When monoclinic lead selenide Pb2Se11 (#4) is calculated with HSE06, the calculated least direct gap is 1.64 eV and the calculated band gap with spin-orbit coupling is 1.50 eV.
When chalcopyrite MgSnAs2 (#122) is calculated with r²SCAN+rVV10, the highest zone-centre line's slope with pressure is 8.43 cm⁻¹ per GPa, the highest zone-centre line's Grüneisen parameter is 1.58, the highest Raman-active line's slope with pressure is 8.43 cm⁻¹ per GPa, the least Grüneisen parameter of a zone-centre line above 50 cm⁻¹ is -2.24, the bulk modulus under hydrostatic pressure is 55 GPa and the highest vibration at Γ, without the longitudinal shift is 294 cm⁻¹.
When hexagonal SrLaY3Ge3O13(21-30) surface (#173) is calculated with r2SCAN, the surface energy is 1.30 J/m².
We ran r2SCAN on hexagonal Nb5C4N (#187) and found that its net magnetic moment is 0.00 μB per atom.
We ran r2SCAN on trigonal gallium aluminum carbide GaAl2C (#164) and found that its density is 4.13 g/cm³, its cohesive energy is 4.34 eV/atom and its states at Fermi level is 0.206 per eV per atom.
When orthorhombic cadmium neptunium oxide CdNpO4 (#65) is calculated with r²SCAN+U, the volume is 14.1 Å³ per atom.
When orthorhombic strontium lead oxide Sr3PbO4 (#42) is calculated with HSE06, the complexity factor of the holes in HSE06 is 2.7, the hole mass in HSE06, in the lightest direction is 0.30 mₑ, the hole mass in HSE06, in the heaviest direction is 2.52 mₑ, the least vertical distance from the holes' band to the next, near its edge, in HSE06 is 2.06 eV, the assured complexity factor of the holes in HSE06 is 2.7 and the assured density-of-states mass of the holes in HSE06 is 0.90 mₑ.
When cubic barium cerium technetium oxide Ba2CeTcO6 (#225) is calculated with PBEsol, the volume is 14.8 Å³ per atom.
When hexagonal praseodymium magnesium nickel oxide Pr2MgNiO6 (#186) is calculated with r2SCAN (remark: 4f moments left out), the net magnetic moment is 0.00 μB per atom.
We ran r2SCAN on cubic strontium lanthanum oxide SrLa2O4(100) surface (#227) and found that its surface energy is 0.83 J/m².
When LaNiBi (F-43m) is calculated with r2SCAN, the bulk modulus is 77 GPa.
When Ca3HfSi2O9 (P21/c) is calculated with r2SCAN, the formation energy is -3.41 eV per atom.
We ran PBEsol on orthorhombic vanadium chromium aluminum boride VCrAlB2 (#63) and found that its resistivity at 300 K of a square wire 8 nm wide is 22.5 μΩ cm.
We ran r2SCAN on trigonal Zn6Mn5Ge3N14 (#143) and found that its shear modulus is 59 GPa and its Young's modulus is 158 GPa.
When cubic Zn4B6O13 (#217) is calculated with PBEsol, the bulk modulus is 194 GPa. Measurements on Zn4B6O13 (I-43m) find a bulk modulus of 196 GPa (from ultrasonic elastic constants).
When tetragonal Zn2SnSiAs4 (#82) is calculated with HSE06, the calculated band gap is 1.37 eV.
We ran a learned potential, harmonic, on a structure that the potential relaxed and DFT didn't on trigonal YTiSbO6 (#149) and found that its lowest optical phonon at Γ (negative if imaginary) by a learned potential is 112 cm⁻¹, its highest phonon at Γ without the LO shift by a learned potential is 707 cm⁻¹, its lowest phonon among the waves that double the cell (negative if imaginary) by a learned potential is 55 cm⁻¹, its most imaginary phonon (negative, or 0 if there is none) by a learned potential is 0 cm⁻¹, its top of the phonon spectrum by a learned potential is 814 cm⁻¹ and its mean phonon frequency by a learned potential is 391 cm⁻¹.
We ran r2SCAN on rhombohedral titanium carbide TiC4 (#166) and found that its density is 4.43 g/cm³, its energy above competing phases is 744 meV/atom, its cohesive energy is 6.68 eV/atom and its states at Fermi level is 0.17 per eV per atom.
We ran r2SCAN on tetragonal magnesium molybdenum boride MgMo2B2 (#127) and found that its net magnetic moment is 0.00 μB per atom.
When tetragonal barium copper sulfide BaCu2S4 (#136) is calculated with r2SCAN, the density is 4.23 g/cm³, the energy above competing phases is 184 meV/atom and the cohesive energy is 3.79 eV/atom.
When monoclinic KScSiS4 (#12) is calculated with HSEsol, of the electrons alone, at long wavelengths, the birefringence is 0.313 and the refractive index is 2.057.
We ran r²SCAN+rVV10 on hexagonal lithium vanadium sulfide LiVS2 (#186) (remark: the magnetic order is undecided) and found that its largest atomic moment is 1.63 μB and its magnetisation is 0.00 T.
We ran PBEsol on orthorhombic yttrium scandium telluride YScTe6 (#38) and found that its shear modulus is 22 GPa and its Young's modulus is 55 GPa.
We ran r²SCAN+rVV10 on monoclinic Bi3TeSe6 (#11) and found that its density is 6.72 g/cm³, its energy above competing phases is 69 meV/atom, its cohesive energy is 2.90 eV/atom and its states at Fermi level is 0.05 per eV per atom.